DFT results

According to WC, Co3NiSi4Zr2 in C222 (remark: doubtful: the smearing may have much effect on the result) has a largest on-site spin moment of 0.000 Bohr magnetons. According to PBEsol+U, AlNb2O8V in Cm (moments aligned ferromagnetically) has a largest on-site spin moment of 1.451 Bohr magnetons. At the rSCAN level, AcCuO6Te in P312 shows a largest on-site spin moment of 0.959 Bohr magnetons. According to DFT (PBEsol), Ga4MnO8Zn in F-43m (-2% (111) biaxial strain) has a largest on-site spin moment of 4.339 Bohr magnetons, a strain energy of 9.578 meV per atom and an average in-plane normal stress (+ tensile, − compressive) of -7.145 GPa. According to DFT (r2SCAN), CGd2N2O2 in P-3m1 (+1.6% (0001) biaxial strain) has a largest on-site spin moment of 6.754 Bohr magnetons, a strain energy of 4.155 meV per atom and an average in-plane normal stress (+ tensile, − compressive) of 3.105 GPa. According to TASK, F6MgMn in R-3 (at p = 10 GPa) has a largest on-site spin moment of 2.939 Bohr magnetons. At the DFT (PBEsol) level, Ge4MnS5 in I4 (cell parameters taken from MnGe4Se5) shows a largest on-site spin moment of 4.242 Bohr magnetons. At the r2SCAN+rVV10 level, Mn6STe5 in R3 (ε = +1.6% along [11-20], all other strain components zero) shows a largest on-site spin moment of 4.449 Bohr magnetons. According to HSE06+D3(BJ), CuSiO3 in Pmma (-0.8% biaxial strain in the (001) plane) (remark: not the ground state) has a largest on-site spin moment of 0.751 Bohr magnetons. Experiment gives unstrained CuV2O6 (triclinic, P-1) an ordered moment of 0.72 μB (for Cu, 0 K, powder neutron diffraction with NMR extrapolation). At the DFT (PBEsol) level, CuV2O6 in P-1 (+2% uniaxial strain along [001]) shows a largest on-site spin moment of 0.565 Bohr magnetons, a strain energy of 0.883 meV per atom and a uniaxial stress σ (positive in tension) of 1.095 GPa. According to HLE17, Sc3FeSe6 in R-3 has a largest on-site spin moment of 3.639 Bohr magnetons. At the r2SCAN+SOC level, LaMnIn5 in P4/mmm (remark: doubtful: the run may have ended in a false, metastable or unconverged electronic or spin state) shows a largest on-site spin moment of 3.554 Bohr magnetons.